DFT results

r2SCAN with independent particles and HSE06's gap, at 589 nm run on AlAs (aluminum arsenide), structure relaxed at the r²SCAN level finished: index of refraction = 3.09, birefringence Δn = 0.000; vs measured: refractive index = 3.1 (approximate)
DFT-r2SCAN run on Magnéli phase tetratitanium heptoxide finished: E_f = -3.25 eV/atom; vs measured: formation enthalpy = -3389.6 kJ/mol (298 K)
r2SCAN+rVV10 run on Ba3 Gd2 P4 S16 [Pbcn, No. 60] finished: atomic volume = 24.9 Å³/atom; vs measured: volume = 24.87 Å³/atom (293 K, diffraction)
r2SCAN+rVV10 run on antifluorite magnesium plumbide finished: cohesive energy (Ec) = 2.40 eV/atom